Simulation summary

| Formula | Space group | Case | Method | Bulk modulus B$_{0}$ [GPa] | observed |
|---|---|---|---|---|---|
| Ga$_{4}$PN$_{3}$ | P$\bar{4}$3m, cubic | - | LDA | 157 | - |
| orthorhombic NiGe | - | - | GGA-PBEsol | 156 | - |
| marshite (CuI) | - | - | MACE-MPA-0 (machine-learned potential) | 38 | bulk modulus 35.5 GPa |
| R8 Ge | - | - | GFN1-xTB (tight binding) | 60 | Ge (diamond, Fd-3m): bulk modulus 75 GPa (300 K) |
| PtNi$_{3}$ | Pm$\bar{3}$m, cubic | lattice fixed to that of Ni$_{3}$Fe | GGA-PBEsol | 371 | - |
| ZrN | Fm$\bar{3}$m, cubic | at 9 GPa | GGA-PBEsol | 309 | ZrN (Fm-3m) at ambient pressure: bulk modulus 248 GPa |
| Ti$_{2}$AgLaO$_{6}$ | P4/mmm, tetragonal | - | GGA-PBE | 184 | - |
| InYN$_{2}$ | R$\bar{3}$m, rhombohedral | - | PET-MAD-S 1.6 (machine-learned potential) | 185 | - |
| LiInO | P4/mmm, tetragonal | - | MACE-MPA-0 (machine-learned potential) | 72 | - |
| Fe9Pt2Co | P4/mmm | - | EAM (force field) | 220 | - |
| CrSi2 | P6422 | - | PW91 | 185 | bulk modulus 172 GPa (single crystal) |
| Ru$_{4}$HfCaGe$_{4}$ | C2/m, monoclinic | - | MACE-MPA-0 (machine-learned potential) | 123 | - |